{"compound": "barium niobium oxide Ba2NbO4", "space_group": "I4/mmm", "method": "r²SCAN", "calculated band gap [eV]": 0.00}
{"compound": "Ag2Ba2S2Se", "space_group": "C2/m", "method": "HSE06", "calculated band gap [eV]": 2.00}
{"compound": "BeZnS2", "space_group": "Pmc21", "system": "(010) surface, 18.8 Å film", "method": "HSEsol", "calculated band gap [eV]": 4.16}
{"compound": "Pt2VS4Te2", "space_group": "C2/m", "system": "two-dimensional crystal, layer number N = 1", "method": "HISS", "calculated band gap [eV]": 0.00}
{"compound": "Sc3RuGa2Al3", "space_group": "P-62m", "system": "(10-10) surface, 11.4 Å film", "method": "HSE06", "calculated band gap [eV]": 0.00}
{"compound": "rubidium copper vanadium sulfide Rb2CuVS4", "space_group": "Fddd", "system": "(010) face, 13.2 Å slab", "method": "HSE12s", "calculated band gap [eV]": 1.91}
{"compound": "cesium mercury gallium selenide CsHg2GaSe4", "system": "(001)-oriented slab, slab thickness of about 9 Å, surface indexed in the ordered cell", "method": "HISS", "calculated band gap [eV]": 2.99}
{"compound": "SrMnZrN3", "system": "(110) film, about 9 Å thick (on the ordered crystal's own axes), with Pb for the outermost Sr", "method": "HSE06", "calculated band gap [eV]": 0.86}
{"compound": "KCNS", "system": "(010)-oriented slab, approx. thickness 13 Å, Te instead of the outermost S", "method": "HSE06@PBE", "calculated band gap [eV]": 4.62}
{"compound": "Mo12Rh3Pb intermetallic", "space_group": "Fm-3", "method": "MS-PBEl", "calculated band gap [eV]": 0.00}
{"compound": "TiAl", "space_group": "I41/amd", "method": "PBEsol", "calculated band gap [eV]": 0.00, "observed": "TiAl (P4/mmm): band gap 0 eV (metallic, no gap)"}
{"compound": "Sc2Cu4AlGa5 intermetallic", "space_group": "Cmmm", "method": "r2SCAN+SOC", "calculated band gap [eV]": 0.00}
{"compound": "Cs2PtF6", "space_group": "P-3m1", "system": "(10-10) surface, 10.7 Å film", "method": "PBEsol", "calculated band gap [eV]": 2.65}
{"compound": "Ba4SbI5", "space_group": "C2/m", "method": "LDA", "calculated band gap [eV]": 1.33}
{"compound": "HfTi2Al2 intermetallic", "space_group": "P4/mbm", "system": "(100) face, 11.1 Å slab", "method": "HSE06", "calculated band gap [eV]": 0.00}
{"compound": "Mg3TaPd4 intermetallic", "space_group": "P4/mmm", "system": "(110) face, 6.2 Å slab", "method": "HSE06", "calculated band gap [eV]": 0.00}
{"compound": "C40 VSi2", "system": "(11-20) face, 9.8 Å slab", "method": "HISS", "calculated band gap [eV]": 0.00, "observed": "bulk VSi2 (P6222): band gap 0 eV (a metal, no gap)"}
{"compound": "Ca3Co4Ga2 intermetallic", "space_group": "C2/m", "system": "(010) face, 4.1 Å slab", "method": "HSE06", "calculated band gap [eV]": 0.00}
{"compound": "cesium cadmium arsenide CsCdAs", "space_group": "P4/nmm", "system": "(100) face, 9.2 Å slab", "method": "HSE06", "calculated band gap [eV]": 0.86}
{"compound": "AuCu intermetallic", "space_group": "Pm-3m", "system": "(110) face, 10.8 Å slab", "method": "OFR2", "calculated band gap [eV]": 0.00}
{"compound": "CaSn2P2", "space_group": "R-3m", "method": "optB88-vdW", "calculated band gap [eV]": 0.00}
{"compound": "Ti3SnC", "space_group": "Pm-3m", "method": "HSE06", "calculated band gap [eV]": 0.00}
{"compound": "Sr2Au intermetallic", "space_group": "Pnnm", "system": "(001) face, 9.0 Å slab", "method": "BLYP", "calculated band gap [eV]": 0.00}
{"compound": "NiIn6Bi2", "space_group": "P-62m", "system": "(10-10) surface, 6.9 Å film", "method": "HSE06", "calculated band gap [eV]": 0.00}
{"compound": "Na2Cu2ZrS4", "space_group": "C2/m", "system": "(001) surface, 19.5 Å film", "method": "vdW-DF-cx", "remark": "doubtful: the gap is so narrow that the bands may be crossed or inverted", "calculated band gap [eV]": 0.06}
{"compound": "TiSiC2", "space_group": "P-4m2", "system": "(100) face, 7.9 Å slab", "method": "HSE06", "calculated band gap [eV]": 1.23}
{"compound": "YCuMo2O8", "space_group": "P-1", "method": "evGW0@r2SCAN", "remark": "doubtful: the cell's symmetry or starting geometry may have kept it from a lower structure", "calculated band gap [eV]": 1.73}
{"compound": "francium vanadium telluride FrVTe2", "space_group": "C2/c", "system": "(001) face, 11.3 Å slab", "method": "PBEsol", "remark": "doubtful: so small a gap may close between the k-points", "calculated band gap [eV]": 0.07}
{"compound": "Ga4InNAs4", "space_group": "R3m", "system": "(11-20) face, 3.9 Å slab", "method": "HSE06", "calculated band gap [eV]": 2.57}
{"compound": "La3Co intermetallic", "space_group": "Pnma", "method": "HSE06", "calculated band gap [eV]": 0.00, "observed": "band gap 0 eV (D0_11, a metal, no gap)"}
{"compound": "YbGa intermetallic", "space_group": "Pm-3m", "system": "(110) face, 5.0 Å slab", "method": "PBEsol", "remark": "4f levels left out", "calculated band gap [eV]": 0.00}
{"compound": "copper tin sulfide Cu2SnS3", "space_group": "Fdd2", "system": "(010) face, 11.4 Å slab", "method": "HISS", "calculated band gap [eV]": 1.35}